Computed values

With HISS, we obtain for a freestanding sheet of gallium telluride in R-3m, rhombohedral (number of layers: 2) a theoretical electronic band gap of 1.8 eV. In the lab, GaTe (C2/m) shows a band gap of 1.67 eV (nanostructure, 4 layers, room-temperature photoluminescence peak).

With WC, we obtain for SrScCuTe₃ in Cmcm, orthorhombic a theoretical electronic band gap of 0.3 eV.

With HSE06, we obtain for the TaVWSi₆ (110) surface in Fmm2, orthorhombic (7.9 Å thick film) a theoretical electronic band gap of 0.0 eV.

With r2SCAN, we obtain for La3Mn2Sb3O14 in R-3m a theoretical electronic band gap of 0.8 eV.

With HISS, we obtain for the TcP₃ (010) surface in Pnma, orthorhombic (7.7 Å thick film) a theoretical electronic band gap of 0.0 eV.

Calculations on the Ba₃Ag₂Sn₂ (001) surface in C2/m, monoclinic (7.8 Å thick film) with r2SCAN yield a theoretical electronic band gap of 0.0 eV.

With optB88-vdW, we obtain for Ba₄PI₅ in C2/m, monoclinic a theoretical electronic band gap of 2.0 eV.

With HSE06, we obtain for a (001) film of TaSn (about 11 Å thick, with Pb for the outermost Sn) a theoretical electronic band gap of 0.0 eV.

Calculations on a freestanding sheet of GaGeSe in R-3m, rhombohedral (1L) with HISS yield a theoretical electronic band gap of 1.7 eV.

Calculations on Ti3FeRh2 in P4/mmm with HSE06 yield a theoretical electronic band gap of 0.0 eV.

Calculations on the Y₄ScS₄ (100) surface in I4/m, tetragonal (8.4 Å thick film) with HSE06 yield a theoretical electronic band gap of 0.0 eV.

Calculations on the ScTiO (110) surface in P4/nmm, tetragonal (8.9 Å thick film) with HSE06 yield a theoretical electronic band gap of 0.0 eV.

Calculations on the V₃Ru₄Zn (11-20) surface in R-3m, rhombohedral (10.5 Å thick film) with r2SCAN+SOC yield a theoretical electronic band gap of 0.0 eV.

Calculations on the Sc₆BiSe₃ (100) surface in P2₁/m, monoclinic (10.0 Å thick film) with optB88-vdW yield a theoretical electronic band gap of 0.0 eV.

With HSE06, we obtain for a (001) surface slab of caesium borohydride (thickness: approx. 14 Å, indexing: ordered cell, substitution: F for outermost H) a theoretical electronic band gap of 6.3 eV.

With HSE06, we obtain for LaIrSbO₆ in P312, trigonal (remark: doubtful) a theoretical electronic band gap of 0.7 eV.